Calculated properties

Formula  Symmetry  Case  Functional  Calculated smallest direct gap [eV]  expt.
InGaAlAs3  Imm2  (100) surface, 6.2 Å film  HSE06@PBE  1.331  -
stishovite (SiO2)  P42/mnm  (100) surface, 6.4 Å film  r²SCAN+D3(BJ)  5.333  bulk SiO2 (P42/mnm): optical gap = 8.75 eV (single crystal, 290 K, optical absorption threshold)
diamond cubic Si  #227  (001) surface plane, 5.4 Å film, hydrogen-capped  HSE06@PBE  2.738  bulk Si (Fd-3m): smallest direct gap = 3.4 eV (300 K)
ordered Cd0.5Hg0.5S  #156  (11-20) surface plane, 8.3 Å film  DFT-HSE06  2.325  -
alpha-PbO  P4/nmm  sheet, 1 layer  PBE0@PBE  4.335  bulk PbO (P4/nmm): smallest direct gap = 2.84 eV (300 K, optical absorption)
antifluorite SnMg2  #225  (111) surface plane, 11.8 Å film  DFT-PBEsol  0.865  bulk SnMg2 (Fm-3m): smallest direct gap = 1.2 eV
corundum-type In2O3  #167  -  HSE06@PBE  2.641  In2O3 (Ia-3): band gap = 2.89 eV
KBiS2  R-3m  (10-10) surface, 7.2 Å film  DFT-PBEsol  0.164  bulk KBiS2 (alloy, Fm-3m): band gap = 1.23 eV (diffuse reflectance)
gamma-GaSe  R3m  sheet, 2 layers  DFT (LDA)  1.551  GaSe (R3m): band gap = 3.0 eV (film, doped, 2 layers, 77 K, Scanning tunnelling spectroscopy)
wurtzite MgTe  -  (10-10) surface plane, 15.8 Å film  HSE06@PBE  3.267  bulk MgTe (β, wurtzite, P63mc): band gap = 3.49 eV (direct)
Bi2O2Se  I4/mmm  (101) surface, 11.0 Å film  PBE0@PBE  2.815  -
ordered GaTe0.25Se0.75  #8  -  PBE+D3  0.727  -
Al2Ga2PN3  #42  (110) surface plane, 4.8 Å film  HSE06@PBE  1.916  -
cadmium zinc oxide (CdZn2O3)  #156  (11-20) surface plane, 6.7 Å film  DFT-PBE  0.998  -
rutile GeO2  P42/mnm  (110) surface, 9.5 Å film  HSE06@PBE  2.808  bulk GeO2 (rutile, P42/mnm): band gap = 4.68 eV
GeSiO4  Cmmm  (010) surface, 9.2 Å film  PBE0@PBE  4.705  -